formula; symmetry; observed; functional; remark; Debye temperature [K]
chalcopyrite CuInTe2; -; Debye temperature = 195 K (chalcopyrite, calorimetric, 0 K value, low-temperature specific heat); B3LYP; -; 201
Ba2Cu3O4Cl2; I4/mmm; -; PBE0; -; 304
skutterudite EuRu4Sb12; -; Debye temperature = 262 K (filled skutterudite, single crystal, calorimetric, fitted together with an Einstein mode); HSEsol; perhaps far from converged in the k-mesh; 291
chalcopyrite CuInS2; I-42d; Debye temperature = 273 K (calorimetric, low-temperature heat capacity); HSE06; -; 289
CaF2-type CoSi2; -; Debye temperature = 510 K; HSEsol; -; 559
hexagonal Sc3In; P63/mmc, no. 194; Debye temperature = 343 K (from elastic constants, sound velocity); B3LYP; -; 346
CrP4; C2/c, no. 15; -; r²SCAN0; -; 642
CsCl-type CsI; -; Debye temperature = 102 K; PBE0; -; 106
L12 TiRh3; -; Debye temperature = 526 K (calorimetric); HSEsol; -; 539
Mg2Si; Fm-3m; Debye temperature = 578 K (from elastic constants, from measured elastic constants); HSE06; -; 591
cubic BaSnO3; Pm-3m, no. 221; Debye temperature = 522 K (polycrystal, 95% dense, from elastic constants, ultrasonic pulse-echo sound speeds); HSE06; -; 516
B2 TmCd; -; -; PBE0; -; 221
Li2MoO4; R-3, no. 148; -; B3LYP; -; 365
rock-salt AgBr; -; Debye temperature = 144 K (298 K, calorimetric, fitted to room-temperature data); r²SCANh; -; 147
B2 CsCl; -; Debye temperature = 159.6 K (CsCl type, 293 K, from elastic constants, Hill average from single-crystal constants); PBE0; -; 150
FeGa3; P42/mnm, no. 136; Debye temperature = 382 K (single crystal, calorimetric, T^3 term of heat capacity below 3 K); r²SCANh; -; 445